Calculated properties

tetragonal GeNi₄Si₃ (space group #99) | MACE-MPA-0 (machine-learned potential) | lowest optical phonon at the zone centre (negative if imaginary): 21.69 cm⁻¹
cubic LiNiPdSc (space group #216) | RPA@r2SCAN (remark: doubtful: it includes the strain energy of another functional's geometry) | formation energy: -0.44 eV per atom
rhombohedral AlAs₃Ga₄N₂ (space group #160), [11̄00] axis strained uniaxially by -1% | DFT (r2SCAN) | mean transverse strain: 0.296 %
LuAlH6 (space group R-3m), at 8 GPa | DFT (PBEsol) | electron effective mass: 0.28 electron masses
rhombohedral Co₈TiY₃ (space group #160) | DFT (r2SCAN) (remark: doubtful) | magnetic moment: 0.62 μB per atom
InGa2BP4 (space group R3m) | DFT (r2SCAN) | density: 4.163 g/cm³ | mean distance to the nearest neighbour: 2.243 Å | lattice constant a: 3.782 Å | lattice constant c: 37.58 Å | mean distance from the P site to its first shell of neighbours: 2.305 Å
tetragonal CeIrSn₃ (space group #107) | DFT (PBEsol) | formation energy: -0.46 eV per atom
rhombohedral Al₄AuGdGe₂ (space group #166) | PBEsol+SOC | magnetic moment: 0.87 μB per atom
BaSrGa4O8 (space group P1), on the lattice of BaSrAl4O8 | DFT (PBEsol) | hole mass (harmonic mean over directions): 1.259 m_e
tetragonal GaMn₂NNi (space group #123) | DFT (PBEsol) | volume: 10.5 Å³ per atom
CaHfCl6 (space group R-3) | hybrid DFT (HSE06) | elastic constant C33: 34.01 GPa | elastic constant C44: 17.07 GPa | Poisson's ratio (Hill average): 0.169 | longitudinal speed of sound in a polycrystal: 2.972 km/s | transverse speed of sound in a polycrystal: 1.876 km/s | elastic Debye temperature: 202.5 K
orthorhombic CaCu₂Sn₂ (space group #63) | DFT (PBEsol) | formation energy: -0.31 eV per atom
rhombohedral MgO₃Zr (space group #148) | DFT (PBEsol) | formation energy: -3.18 eV per atom
monoclinic AsBe₂P₃Sn₂ (space group #5) | DFT (r2SCAN) | volume: 20.4 Å³ per atom
orthorhombic B₂CoMn (space group #26) | DFT (PBEsol) | density of states within about 0.2 eV of the Fermi level: 0.634 states/eV per atom | spin polarisation near the Fermi level: -40.53 % | largest spin moment on one atom: 1.624 μB | magnetocrystalline anisotropy (positive for an easy axis): 0.000 meV/atom | magnetocrystalline anisotropy per volume (positive for an easy axis): -0.008 MJ/m³ | orbital moment of the most magnetic element: 0.009 μB
rhombohedral In₃Pd₄ (space group #148), [11̄00] axis strained uniaxially by +1.5% | r2SCAN+D3(BJ)-ATM | density of states within about 0.4 eV of the Fermi level: 0.347 states/eV per atom
hexagonal Nb₄Pd₃ (space group #191) | DFT (r2SCAN) | bulk modulus: 206 GPa
MgHg4S4Se (space group Imm2) | PBE0 | calculated band gap: 1.40 eV
triclinic C₁₄H₁₄N₄O₄ (space group #2), 4 GPa | RS-DDH | calculated smallest direct gap: 4.079 eV
monoclinic Al₄AsGaN₂P₄ (space group #8) | DFT (r2SCAN) | hole mass (harmonic mean over directions): 1.082 m_e
tetragonal AlTa₂V₃ (space group #123) | DFT (PBEsol) | volume: 14.9 Å³ per atom
rhombohedral Cd₂S₂Te₃Zn₃ (space group #160), -1% biaxial strain parallel to (0001) | DFT (PBEsol) | energy relative to the unstrained cell: 1.809 meV/atom | mean in-plane stress, positive in tension: -0.966 GPa
SnPAs2 (space group R3m) | hybrid DFT (HSE06) | density of states within about 0.2 eV of the Fermi level: 0.302 states/eV per atom | mean Fermi velocity: 6.809 10⁵ m/s
monoclinic Cl₆Mg₂Mn (space group #12), in the ferromagnetic phase | B3PW91 | largest spin moment on one atom: 4.551 μB
Rb2WClI2Br3 (space group Fmm2), +1% uniaxial strain along [100] | DFT (PBEsol) | density of states within about 0.2 eV of the Fermi level: 1.107 states/eV per atom | energy relative to the unstrained cell: 0.158 meV/atom | uniaxial stress, positive in tension: 0.130 GPa
Ti6O (space group P-31m), -3.6% biaxial strain in the (11-20) plane | DFT (r2SCAN) | lattice constant a: 5.009 Å | lattice constant c: 4.556 Å | density: 4.924 g/cm³ | mean distance to the nearest neighbour: 2.058 Å | shortest distance from O to its first shell of neighbours: 2.038 Å | longest distance from O to its first shell of neighbours: 2.106 Å; vs measured: unstrained Ti6O (P-31m): a = 5.13, c = 4.74 Å (diffraction)
MnIrPt6 (space group I4/mmm), -1.2% biaxial strain in the (001) plane | r2SCAN+rVV10 | magnetic moment: 0.00 μB per atom
orthorhombic Cs₃NbO₄ (space group #44), -1.5% biaxial strain parallel to (001) | vdW-DF | electron effective mass: 0.54 electron masses
tetragonal AuNi₆Pt (space group #123) | DFT (r2SCAN) | density of states within about 0.2 eV of the Fermi level: 1.287 states/eV per atom | spin polarisation near the Fermi level: -76.03 % | largest spin moment on one atom: 0.801 μB
trigonal Se₄Te₂VW₂ (space group #156) | r2SCAN+rVV10 | volume: 22.8 Å³ per atom
monoclinic Cs₂H₂Te (space group #15) | PET-OMAD-S (machine-learned potential) | volume: 33.2 Å³ per atom
monoclinic AsNa₂S₂ScSe₂ (space group #10) | hybrid DFT (HSE06) | density: 3.733 g/cm³ | mean distance to the nearest neighbour: 2.694 Å | lattice constant a: 6.658 Å | lattice constant b: 3.829 Å | lattice constant c: 7.112 Å | β of the conventional cell: 107.9 °